Simulation summary

## Sn3S2Se4 in Cm, I substituting for S (site 1 of 2), 1 in 6
rev-vdW-DF2 results
substitution energy: -0.1 eV

## Hf2Zr3S10, sheet
r2SCAN meta-GGA results
electron affinity: 5.2 eV

## niobium tin platinum sulfide (Nb₂SnPtS₈), two-dimensional crystal
PET-OMAD-S (machine-learned potential) results
energy of formation: -0.6 eV/atom

## cubic lanthanum aluminium oxide in Pm3̄m
DFT (PBE) results
volume: 11 Å³/atom
measured: volume 11.11 Å³/atom (diffraction)